Crystal & Space group & Case & Functional & Remark & Result & experiment \\
\hline
Mo$_2$Ag$_2$Cu & I4mm, tetragonal & [001] axis strained uniaxially by +1.6% & DFT (PBEsol) & - & DOS within ~0.2 eV of E$_F$ 0.698 states/eV per atom; energy difference ΔE with respect to the unstrained lattice 1.326 meV atom⁻¹; applied uniaxial stress (σ > 0 for tension) 1.887 GPa & - \\
Mn6N & P-31m & - & r2SCAN+rVV10 & - & DOS within ~0.2 eV of E$_F$ 1.033 states/eV per atom & - \\
TiNbPt$_6$ & P4/mmm, tetragonal & in the unit cell of TiNbRu$_6$ & DFT (PBEsol) & - & DOS within ~0.2 eV of E$_F$ 0.998 states/eV per atom & - \\
iron digermanide (FeGe$_2$) & I4/mcm, tetragonal & pressure: 9 GPa & hybrid DFT (HSE06) & - & DOS within ~0.2 eV of E$_F$ 0.212 states/eV per atom; degree of spin polarisation around E$_F$ 46.79 %; maximum spin magnetic moment on a single atom 2.472 μ_B & FeGe2 (I4/mcm) at ambient pressure: ordered moment = 1.2 μB (for Fe) \\
ScIn2Al & P4/mmm & - & vdW-DF2 & - & DOS within ~0.2 eV of E$_F$ 0.528 states/eV per atom; Hill-averaged shear modulus G$_H$ 17.63 GPa; Young's modulus (Voigt–Reuss–Hill average) 46.85 GPa; single-crystal elastic constant C11 73.29 GPa; single-crystal elastic constant C12 31.11 GPa; single-crystal elastic constant C13 32.16 GPa & - \\
AuNiIn & F-43m & - & LDA+SOC & - & DOS within ~0.2 eV of E$_F$ 0.687 states/eV per atom & - \\
Ti$_2$VW & Fm-3m, cubic & - & DFT (PBEsol) & - & DOS within ~0.2 eV of E$_F$ 1.729 states/eV per atom; average Fermi velocity 3.236 10⁵ m/s; degree of spin polarisation around E$_F$ -13.35 %; Hill-averaged shear modulus G$_H$ 35.18 GPa; Young's modulus (Voigt–Reuss–Hill average) 98.10 GPa; single-crystal elastic constant C11 199.7 GPa & - \\
YScAg$_2$ & Fm-3m, cubic & - & DFT (r2SCAN) & - & DOS within ~0.2 eV of E$_F$ 0.648 states/eV per atom; average Fermi velocity 5.001 10⁵ m/s; unscreened plasma energy averaged over polarisation directions 4.838 eV; ρ$_{0λ}$ averaged over transport directions 12.02 10⁻¹⁶ Ω m² & - \\
SrCa$_2$Ga$_2$As$_4$ & C2/m, monoclinic & - & DFT (PBEsol) & - & DOS within ~0.2 eV of E$_F$ 0.073 states/eV per atom & - \\
Ru2Co2Ni & P2/m & -2% biaxial strain in the (001) plane & DFT (PBEsol) & - & DOS within ~0.2 eV of E$_F$ 1.229 states/eV per atom; degree of spin polarisation around E$_F$ -25.15 %; maximum spin magnetic moment on a single atom 1.732 μ_B; energy difference ΔE with respect to the unstrained lattice 18.05 meV atom⁻¹; average in-plane stress (tensile positive) -12.94 GPa & - \\
ZrCdIn2 & P4/mmm & - & WC & - & DOS within ~0.2 eV of E$_F$ 0.344 states/eV per atom & - \\
W2Ti2CuAl3 & P4mm & - & DFT (LDA) & - & DOS within ~0.2 eV of E$_F$ 0.875 states/eV per atom & - \\
Ti$_3$Ir$_2$Pd & P4/mmm, tetragonal & - & r2SCAN-L & - & DOS within ~0.2 eV of E$_F$ 1.131 states/eV per atom & - \\
GaAl$_3$N$_3$As & Pm, monoclinic & [100] axis strained uniaxially by -0.8% & DFT (r2SCAN) & - & DOS within ~0.2 eV of E$_F$ 0.043 states/eV per atom; energy difference ΔE with respect to the unstrained lattice 0.648 meV atom⁻¹; applied uniaxial stress (σ > 0 for tension) -1.983 GPa & - \\
TaTi3Mo4 & Pmmm & - & DFT (PBEsol) & doubtful & DOS within ~0.2 eV of E$_F$ 1.462 states/eV per atom & - \\
CuAl$_3$ & P4/nmm, tetragonal & in the unit cell of AgAl$_3$ & hybrid DFT (HSE06) & doubtful: differences from other cells or methods may come from unequal k-meshes, smearings or other settings & DOS within ~0.2 eV of E$_F$ 0.297 states/eV per atom & - \\